When AlB2P2As in I-4m2, #119 (+1.5% biaxial strain in the (100) plane) is calculated with HSE06, the calculated smallest direct gap is 1.439 eV.
We ran HSE06 on InAl2P3 in Immm, #71 (on the lattice of GaAl2P3) (remark: without LO-TO splitting) and found that its highest zone-center phonon frequency is 378 cm-1.
We ran r2SCAN on V3Mo5 in P4/mmm, #123 (at 4 GPa) and found that its calculated band gap is 0.00 eV.
We ran r2SCAN on BeAg2SnO4 in I-4, #82 (on the lattice of BeAg2GeO4) and found that its mean distance to the nearest neighbour is 1.814 Å and its mean distance from the Sn site to its 4 nearest neighbours is 1.931 Å.
When Ca3AlO in Pm-3m, #221 (+1% uniaxial strain along [110]) is calculated with r2SCAN, the lowest optical phonon at the zone centre (negative if imaginary) is 148.0 cm⁻¹.
When In4AlSb5 in I-4, #82 is calculated with HSE06 (remark: doubtful: it includes the strain energy of another functional's geometry), the formation energy is -0.24 eV/atom.
We ran r2SCAN on Al2PSb in I-42d, #122 and found that its calculated band gap is 1.51 eV.
We ran r2SCAN+rVV10 on HgGa4As4Se in R3m, #160 (remark: doubtful: it includes the strain energy of another functional's geometry) and found that its formation energy is -0.39 eV/atom.
When SnWO5 in Cm, #8 is calculated with optB86b-vdW (remark: doubtful: it includes the strain energy of another functional's geometry), the formation energy is -1.94 eV/atom.
When Rb2LiTeH in P4/mmm is calculated with PBEsol (remark: without LO-TO splitting), the highest zone-center phonon frequency is 757 cm-1.
We ran rSCAN on Zr2Al in I4/mcm, #140 (+1.5% uniaxial strain along [100]) and found that its density of states within about 0.2 eV of the Fermi level is 1.072 states/eV per atom.
We ran PET-OMAD-S (machine-learned potential) on YCu3P2 in P-3m1, #164 (remark: without LO-TO splitting) and found that its highest zone-center phonon frequency is 296 cm-1.
We ran PBEsol on MgSnN2 in I-42d (-2% uniaxial strain along [100]) and found that its calculated smallest direct gap is 1.017 eV. In the lab, unstrained MgSnN2 (alloy, Fm-3m) shows a band gap of 2.3 eV.
When YCuSSe in Cmm2, #35 is calculated with PBEsol (remark: doubtful), the mean electronic relative permittivity is 9.462 and the long-wavelength refractive index (mean over directions) is 3.076.
When CsRbGeBr4 in I4mm (+1% biaxial strain in the (110) plane) is calculated with PBEsol (remark: without LO-TO splitting), the highest zone-center phonon frequency is 126 cm-1.
When Rh3Pt6Zn2Cd in C2/m is calculated with HSE06, the density of states within about 0.4 eV of the Fermi level is 0.564 states/eV per atom and the highest zone-centre vibration of the computed cell is 221.0 cm⁻¹.
We ran r2SCAN on Pt2AgAu5 in I4/mmm, #139 (-1% uniaxial strain along [110]) and found that its mean transverse strain is 0.461 %.
When TiV2Si2C5 in P3m1, #156 (on the lattice of TiNb2Si2C5) is calculated with PBEsol, the density of states within about 0.2 eV of the Fermi level is 0.535 states/eV per atom.
We ran HSE06+D3 on PH2F3 in Cmcm, #63 (at 0.5 GPa) (remark: without LO-TO splitting) and found that its highest zone-center phonon frequency is 2673 cm-1.
When SrCu4In in F-43m, #216 (on the lattice of CaCu4In) is calculated with HSE06, the density of states within about 0.2 eV of the Fermi level is 0.332 states/eV per atom.
When Ag2IrCuAl2 in F222, #22 is calculated with LDA (remark: doubtful: it includes the strain energy of another functional's geometry), the formation energy is -0.14 eV/atom.
We ran PET-OMAD-S (machine-learned potential) on YTi2Al9 in P-3m1 and found that its shear modulus (Hill average) is 60.36 GPa, its Young's modulus (Hill average) is 148.1 GPa, its highest zone-centre vibration of the computed cell is 354.6 cm⁻¹, its energy of mixing from YAl3 and TiAl3 in the Pm-3m structure is 22.05 meV/atom, its Poisson's ratio (Hill average) is 0.226 and its longitudinal speed of sound in a polycrystal is 6.900 km/s.
We ran PBEsol on ScZrN in P3m1, #156 and found that its phonon-limited resistivity at 300 K is 38.0 μΩ cm.
When Cs2KNa3F6 in C2, #5 is calculated with r2SCAN (remark: doubtful), the hole mass (harmonic mean over directions) is 2.501 m_e.